Q: What does DFT (r2SCAN) give for the (02-27) surface of ScTi2Mo2Tc2 (R-3m)?
A: The γ_surf is 2.5 J m⁻².

Q: What does r²SCAN+rVV10 give for In3Al3SiS8 (P4222)?
A: The net spin moment is 0.0 μB/atom.

Q: What does HSE06, as a correction to r²SCAN+U+rVV10 give for F7 Li1 Mo1(1 0 0) surface (P213)?
A: The HSE06 ionization potential is 11.40 eV and the depth of the HSE06 conduction band edge below the vacuum level at the most stable surface is 6.29 eV.

Task: estimate the r²SCAN+rVV10 result for Bi1 Pt2 Sb1 (Pmmn).
Answer: formation energy per atom -0.4 eV/atom

Q: What does DFT (r2SCAN) give for Rh1 Ru1 Sc1 Te2 Zr1(11-20) surface (R3m)?
A: The non-dissociative CH4 adsorption energy with the r2SCAN functional is -0.28 eV.

Q: What does DFT (r2SCAN) give for the (110) surface of RuTeSe (Pmn21)?
A: The VBM depth below vacuum is 4.8 eV.

Experiment gives Ge1 Mn1 O3 (Pbca) a volume of 12.07 Å³/atom (diffraction).
Q: What does hybrid DFT (HSE06) give for Ge1 Mn1 O3 (I41/a)?
A: The average volume per atom is 11 Å3/atom.

Q: What does r²SCAN+rVV10 give for ordered Cs0.25Rb0.75CdCl3(1 2 -1) surface (Pm)?
A: The γ_surf is 0.4 J m⁻².

Task: estimate the DFT (r2SCAN) result for Sr2Gd5As5O2 (I4/mmm) (remark: the magnetic order is undecided).
Answer: max. atomic moment 7.03 Bohr magnetons, saturation magnetisation μ_0M_s 0.00 T, magnitude of the spin polarization at the Fermi level 0.00 % and energetic preference for ferromagnetism over the lowest-lying alternative ordering -3 meV per magnetic atom

Q: What does DFT (r2SCAN) give for AuZn16Sn8Si8P31 (P1)?
A: The average volume per atom is 21 Å3/atom.

Task: estimate the HSE06+D3 result for F4 Hg2 O3 S1 (P21/c).
Answer: theoretical band gap 2.8 eV

Q: What does DFT (r2SCAN) give for Ga4 O5 (P-1) (without spin polarization)?
A: The ρ is 5.88 g/cm³ and the cohesive energy (E_coh) is 4.66 eV/atom.

Task: estimate the DFT (r2SCAN) result for As4 Na8 Ti1 (Fd-3m).
Answer: formation energy per atom -0.7 eV/atom

Task: estimate the DFT (r2SCAN) result for Ca1 Ir2 Si2(1 0 0) surface (P4/nmm).
Answer: work function Φ 4.1 eV

Task: estimate the hybrid DFT (HSE06) result for Rb2ZnI4 (P21/m).
Answer: theoretical min. direct gap 4.21 eV and theoretical fundamental gap including spin–orbit effects 3.94 eV

Q: What does DFT (r2SCAN) give for HfBeSi (P63/mmc)?
A: The formation energy per atom is -0.7 eV/atom.

Task: estimate the r²SCAN+rVV10 result for Cs1 N9 Sc2 Y3 Zr3 (P3m1).
Answer: ρ 5.94 g/cm³, energy relative to the most stable decomposition products 36 meV atom⁻¹, cohesive energy (E_coh) 6.53 eV/atom and density of states at the Fermi level 0.09 per eV per atom

Q: What does r²SCAN+U give for Li4Be3V3O12Cl (P-43n)?
A: The theoretical min. direct gap is 4.10 eV.

Q: What does DFT (r2SCAN) give for Al1 Ca1 Cr1 O4 (Pnma)?
A: The formation energy per atom is -3.0 eV/atom.

Q: What does r²SCAN+rVV10 give for BaY4Ga4 (Pmmn)?
A: The elastic shear modulus is 29 GPa and the Young modulus is 70 GPa.

Task: estimate the DFT (r2SCAN) result for Co1 Ga1 Ge3 Ni3 (R3).
Answer: incompressibility 160 GPa

Q: What does r²SCAN+rVV10 give for Ba8B12S7 (P4/mmm)?
A: The formation energy per atom is -1.4 eV/atom.

Q: What does HSEsol give for LiBeGa4As5 (I-4)?
A: The formation energy per atom is -0.4 eV/atom.

Task: estimate the r²SCAN+rVV10 result for Al4 As4 Mg1 Te1(0 1 0) surface (Pmn21).
Answer: VBM depth below vacuum 5.0 eV

Task: estimate the DFT (r2SCAN) result for Os2 Sc1 Zr1 (Fm-3m).
Answer: formation energy per atom -0.6 eV/atom

Task: estimate the DFT (r2SCAN) result for Mo15Se19 (P63/m).
Answer: net spin moment 0.0 μB/atom

Task: estimate the DFT (r2SCAN) result for Rh1 Sn4 Th4 (P-43m).
Answer: formation energy per atom -0.6 eV/atom

Q: What does r²SCAN+rVV10 give for In4 Mg3(02-21) surface (R-3)?
A: The work function Φ is 4.0 eV.

Q: What does DFT (r2SCAN) give for Cs1 Si1 Te2 (I-42m)?
A: The average volume per atom is 54 Å3/atom.

Task: estimate the r²SCAN+rVV10 result for N17 Sc18 Sn4 (P4/mmm).
Answer: net spin moment 0.0 μB/atom

Q: What does r²SCAN with spin-orbit coupling give for Ag2 F30 Hg4 Ni3 (R-3)?
A: The VB-edge spin splitting Δv from r2SCAN is 0.000 meV, the VBM k-linear spin-splitting strength (r2SCAN+SOC) is 0.00 eV Å, the proportion of Rashba-type spin texture at the VB edge calculated with r²SCAN is 0.00 %, the r2SCAN spin splitting at the conduction band minimum is 0.000 meV and the r2SCAN k-linear spin-splitting coefficient at the CBM is 0.00 eV Å.

In experiments on Ga0.5Al1.5O3 (alloy, R-3c), the band gap is 7.88 eV (film, XPS energy-loss onset).
Q: What does hybrid DFT (HSE06) give for ordered Ga0.5Al1.5O3 (Imma)?
A: The theoretical band gap is 5.6 eV.